Computed values

When GeSe (Pnma) is measured, the electron affinity is 4.27 eV (ionisation energy less the band gap). A sheet of α-germanium monoselenide (space group #62) (2 ML) was studied in rev-vdW-DF2, where its conduction band minimum below the vacuum level equals 3.7 eV.

scheelite-type PWO(001) surface (space group #88) (12.3 Å thick film) was studied in HSE06@PBE, where its conduction band minimum below the vacuum level equals 3.5 eV.

Al₄GaP₅(100) surface (space group #119) (3.9 Å thick film) was studied in r2SCAN meta-GGA, where its conduction band minimum below the vacuum level equals 3.7 eV.

Within HSE06@PBE, the (100) surface of Li3Ga2AlO6 (space group C2/m) (12.9 Å film) is found to have a conduction band minimum below the vacuum level of 2.6 eV.